trigonal In₂Ti₄CO (#164) | PET-OMat-S (machine-learned potential) | bulk modulus: 118 GPa
Mg3AlGaS6 (R3m) | HSE06 | theoretical band gap: 1.3 eV
monoclinic PNO₂Cl₆ (#12) | rVV10 | density: 2.282 g/cm³ | mean distance to the nearest neighbour: 1.875 Å | lattice constant a: 10.82 Å | lattice constant b: 6.654 Å | lattice constant c: 5.918 Å | β of the conventional cell: 98.42 °
BeZn3Hg2S5Se (Cm) | HSE06 (remark: without LO-TO splitting) | highest zone-center phonon: 504 cm-1
tetragonal F (fluorine) (#87), external pressure of 2 GPa | PET-OMat-S+D3(BJ) (machine-learned potential) | volume: 14 Å³/atom
orthorhombic PbHfO₄ (#65) | r2SCAN | bulk modulus: 185 GPa
hexagonal GaNiO₃ (#194), (112̄0) in-plane biaxial strain of +1%, no out-of-plane cell relaxation | r2SCAN | density of states within about 0.2 eV of the Fermi level: 0.252 states/eV per atom | spin polarisation near the Fermi level: 100 % | largest spin moment on one atom: 1.046 μB | energy relative to the unstrained cell: 2.324 meV/atom | mean in-plane stress, positive in tension: 3.600 GPa
orthorhombic ordered ZrSi₀.₅Ge₀.₅ (#31) | TM (remark: doubtful: it includes the strain energy of another functional's geometry) | formation energy: -1.0 eV/atom
hexagonal BN (boron nitride) (#187), external pressure of 1.5 GPa | r²SCAN+rVV10 | volume: 8 Å³/atom [observed: BN (F-43m) at ambient pressure: volume = 5.91 Å³/atom (diffraction)]
tetragonal LuY₂Mg₃ (#123) | optB88-vdW | density of states within about 0.2 eV of the Fermi level: 1.244 states/eV per atom
Ru4C2SSe (P-6m2) | HSE06 | volume: 13 Å³/atom
tetragonal MoTa₇ (#123) | HSE06 | lowest optical phonon at the zone centre (negative if imaginary): 91.30 cm⁻¹
CuNiSb (F-43m) | MACE-MPA-0 (machine-learned potential) (remark: without LO-TO splitting) | highest zone-center phonon: 198 cm-1
tetragonal ZnPd₆Hf (#123), biaxial ε∥ = +0.75%, (001) plane | HISS | density of states within about 0.2 eV of the Fermi level: 0.369 states/eV per atom | energy relative to the unstrained cell: 0.777 meV/atom | mean in-plane stress, positive in tension: 1.249 GPa
tetragonal TiCo (#123), in the CoMn lattice | r2SCAN | highest zone-centre vibration of the computed cell: 354.1 cm⁻¹ | largest spin moment on one atom: 1.155 μB
BaSr3Au2O4I2 (Cm) | HSEsol | theoretical band gap: 3.5 eV
orthorhombic PbLi₂SSe₂ (#36) | HSE06 | lowest optical phonon at the zone centre (negative if imaginary): 41.49 cm⁻¹
monoclinic Pb₂ZrTiO₆ (PZT 50/50) (#8) | HISS | transverse speed of sound in a polycrystal: 2.425 km/s | elastic Debye temperature: 339.3 K
monoclinic Rh₁₀ScZr (#12) | LDA | volume: 14 Å³/atom
tetragonal Ag₂MgSiS₄ (#82) | AM05 | volume: 21 Å³/atom
tetragonal In₅PdCa (#123) | PBEsol | theoretical band gap: 0.0 eV
orthorhombic SnIn₃Ag₈ (#44) | r²SCAN+SOC (remark: doubtful: it includes the strain energy of another functional's geometry) | energy of mixing from Ag2In and Ag2Sn in the Cmcm structure: -3.111 meV/atom
hexagonal GaHf₂B₆ (#191) | PBEsol (remark: without LO-TO splitting) | highest zone-center phonon: 872 cm-1
Sr2SnO4 (Cmce) | MACE-MPA-0 (machine-learned potential) | volume: 15 Å³/atom
cubic Nb₂Ta (#227) | r2SCAN | mean distance to the nearest neighbour: 2.853 Å | lattice constant a: 7.630 Å | mean distance from Nb to its 6 nearest neighbours: 2.698 Å
alpha-silicon nitride, [0001], [112̄0] shear strain component = +6.75% | PBEsol | energy relative to the unstrained cell: 18.45 meV/atom | shear stress: 8.354 GPa
rhombohedral Zn₄Hg₂S₅Se (#160) | CAM-B3LYP | volume: 23 Å³/atom
trigonal TaVTiS₆ (#156) | BEEF-vdW (remark: doubtful: it relaxed to a cell whose proportions differ from the given one's by over 8%) | volume: 20 Å³/atom
monoclinic Ga₂Cs₂As₂O (#12) | LDA | formation energy: -0.9 eV/atom
rhombohedral MgCaSe₂ (#166) | r2SCAN | hole mass (harmonic mean over directions): 0.437 m_e | shear modulus (Hill average): 37.38 GPa | Young's modulus (Hill average): 92.57 GPa | elastic constant C11: 106.4 GPa | elastic constant C12: 35.13 GPa
cubic SiN₂ (#205), +1.5% [110] uniaxial strain | r²SCAN+D3(BJ) | volume: 7 Å³/atom
orthorhombic Ge₇C (#38), biaxial ε∥ = +1.6%, (001) plane | HSE06 | theoretical band gap: 0.0 eV